PtAl7 (C2/m)
functional: PET-OMat-S (machine-learned potential)
remark: without LO-TO splitting
maximum zone-center phonon frequency (no LO-TO splitting): 359 cm^-1

Ca2CuO3 (Immm, No. 71), +1% biaxial strain in the (100) plane
functional: r2SCAN
lattice parameter a: 3.233 Å
lattice parameter b: 3.822 Å
unit-cell edge length c: 12.22 Å
density ρ: 4.215 g/cm^3
mean distance to the closest neighbouring atom: 2.067 Å
minimum first-shell coordination distance d_min of Ca: 2.342 Å
measured: Ca2CuO3 (Immm): a = 3.259, b = 3.779, c = 12.239 Å (diffraction, on the paper's own axes); unstrained Ca2CuO3 (Immm): density 4.28 g/cm³ (single crystal, directly measured density)

HgCN2 (I-42d, No. 122)
functional: PBEsol
GH: 9.54 GPa
aggregate Young's modulus Y (VRH): 25.71 GPa
stiffness matrix element C11: 23.25 GPa
stiffness matrix element C12: 16.35 GPa
stiffness matrix element C13: 22.01 GPa

K2ZnPbO4 (P2/m, No. 10), on the lattice of K2CdPbO4
functional: HSE06
theoretical minimum vertical band gap: 2.348 eV

In2AlNSb2 (P3m1), at 6 GPa
functional: PBEsol
cell volume per atom: 23.3 Å3/atom

InSiTe2S (C2, No. 5), at 1 GPa
functional: HSE06+D3(BJ)
theoretical energy band gap: 0.86 eV

SnHg2Cd2S5 (Imm2)
functional: PET-OMAD-S (machine-learned potential)
cell volume per atom: 26.5 Å3/atom

RbCd4P2Sb (R-3m)
functional: MACE-MPA-0 (machine-learned potential)
stiffness matrix element C44: 12.50 GPa
Poisson's ratio (Hill): 0.309
longitudinal sound velocity vl (polycrystalline): 3.195 km/s
aggregate shear-wave velocity VS: 1.681 km/s
Debye characteristic temperature from elastic data: 184.0 K